| Formula | Symmetry | System | Functional | Remark | Result | lab value |
|---|---|---|---|---|---|---|
| FeCo2AlC | P4/mmm | -2% biaxial strain in the (100) plane | HSE | doubtful: the reference from which the result counts may be unsound; without LO-TO splitting | highest optical phonon frequency at Γ 875 1/cm | - |
| K2TlInO4 | P2/m | - | GGA-PBEsol | without LO-TO splitting | highest optical phonon frequency at Γ 454 1/cm | - |
| orthorhombic SrO$_{2}$ | Cmcm | uniaxial [100] strain of -3%, laterally clamped | HSE06+BSE | - | E$_{B}$ of the lowest-lying direct exciton 2.515 eV | - |
| monoclinic ZrTe$_{2}$S$_{6}$ | C2/m | under biaxial strain of -3% in the (001) plane | HSE06+D3(BJ) | - | computed minimum direct band gap 1.140 eV; elastic strain energy 11.84 meV per atom; avg. in-plane stress (+ = tension) -2.930 GPa | - |
| InGa5Sb6 | R3 | -2% biaxial strain in the (0001) plane | rMS-RPBEl | - | V/N 29 Å^3/atom | - |
| orthorhombic Mg$_{2}$Cu$_{2}$Al | Immm | - | GGA-PBEsol | - | bulk elastic modulus 78 GPa | - |
| Ba3SrO4 | Cmmm | - | HSE | - | computed minimum direct band gap 3.417 eV | - |
| rhombohedral W$_{4}$Pt | R$\bar{3}$m | lattice fixed to that of V$_{4}$Pt | r²SCAN | - | density of states within about 0.2 eV of the Fermi energy 0.725 states/eV per atom; direction-averaged ω$_{p}$ 6.001 eV; in-plane Drude plasma frequency 5.552 eV; direction-averaged ρλ 7.388 10⁻¹⁶ Ω m²; ρλ figure of merit for basal-plane transport 8.412 10⁻¹⁶ Ω m²; c-axis resistivity–mean free path product 5.941 10⁻¹⁶ Ω m² | - |
| tetragonal TaVTi$_{4}$Ga$_{2}$ | I4/mmm | under biaxial strain of +2% in the (001) plane | r²SCAN | - | density of states within about 0.2 eV of the Fermi energy 0.903 states/eV per atom; spin polarisation in the vicinity of the Fermi level -27.74 %; maximum local spin moment 2.155 μB; elastic strain energy 3.515 meV per atom; avg. in-plane stress (+ = tension) 1.892 GPa | - |
| orthorhombic HfMoB$_{2}$ | Amm2 | lattice fixed to that of TaMoB$_{2}$ | HSE | - | computed energy band gap 0.0 eV | - |
| Tl₂PtCl₆ | Fm3̄m, no. 225 | - | r²SCAN | - | V/N 27 Å^3/atom | volume = 25.79 Å³/atom (diffraction) |
| trigonal TiPtS$_{3}$Se | P3m1 | - | DFT-LDA | - | density of states within about 0.2 eV of the Fermi energy 0.316 states/eV per atom | - |
| tetragonal CaZr$_{2}$Co$_{2}$ | I4/mmm | - | r2SCAN-L | - | E$_{form}$ -0.1 eV/atom | - |
| rhombohedral Zn$_{2}$HgO$_{3}$ | R$\bar{3}$m | - | r2SCAN+D3(BJ)-ATM | - | computed energy band gap 0.9 eV | - |
| Ba2ZnGe | Amm2 | - | r²SCAN | - | E$_{form}$ -0.5 eV/atom | - |
| orthorhombic CaSn$_{2}$Se$_{3}$ | Immm | under +0.75% shear between [001] and [010] | DFT-LDA | without LO-TO splitting | highest optical phonon frequency at Γ 198 1/cm | - |
| rhombohedral CsLiH$_{2}$ | R3m | - | MACE-MPA-0 (machine-learned potential) | - | softest optical mode frequency at q = 0 (negative if unstable) -43.70 1/cm | - |
| Cd2Zn6S5Se3 | P3m1 | - | PET-OMat-S (machine-learned potential) | - | C44 20.53 GPa; Voigt-Reuss-Hill Poisson ratio ν$_{VRH}$ 0.314; longitudinal sound speed in the polycrystalline material 4.468 km/s; transverse wave speed c$_{T}$ in a polycrystalline solid 2.325 km/s; elastic Debye temperature θ$_{D}$ 272.9 K | - |
| monoclinic CdHgZn$_{2}$Se$_{4}$ | Cm | - | r²SCAN | - | V/N 26 Å^3/atom | - |
| CaCo2Si2 | I4/mmm | +2.4% biaxial strain in the (001) plane, other dimensions held | PET-MAD-S 1.6 (machine-learned potential) | without LO-TO splitting | highest optical phonon frequency at Γ 364 1/cm | - |
| tetragonal Sn$_{2}$SiGeO$_{8}$ | I$\bar{4}$m2 | - | DFT-LDA | - | average electron effective mass 0.23 m₀ | - |
| zinc-blende SiGe | - | under biaxial strain of -1.2% in the (110) plane | GFN1-xTB (tight binding) | - | V/N 23 Å^3/atom | - |
| trigonal Ag$_{2}$Zn$_{3}$ | P$\bar{3}$m1 | - | PET-MAD-S 1.6 (machine-learned potential) | - | C44 13.04 GPa; Voigt-Reuss-Hill Poisson ratio ν$_{VRH}$ 0.383; longitudinal sound speed in the polycrystalline material 3.677 km/s; transverse wave speed c$_{T}$ in a polycrystalline solid 1.603 km/s; elastic Debye temperature θ$_{D}$ 208.5 K | - |
| rhombohedral Ga$_{4}$C$_{3}$ | R$\bar{3}$m | under biaxial strain of -1.6% in the (0001) plane | HISS | - | V/N 12 Å^3/atom | - |